{"formula": "BaCr2SSb2", "sg": "P4/mmm, no. 123", "xc": "PET-OMat-S (machine-learned potential)", "volume per atom [Å³ per atom]": 25}
{"formula": "tetragonal germanium oxide", "case": "pressure: 8 GPa", "xc": "BLYP+D3", "volume per atom [Å³ per atom]": 10, "observed": "GeO2 (P42/mnm) at ambient pressure: volume = 9.21 Å³/atom (diffraction)"}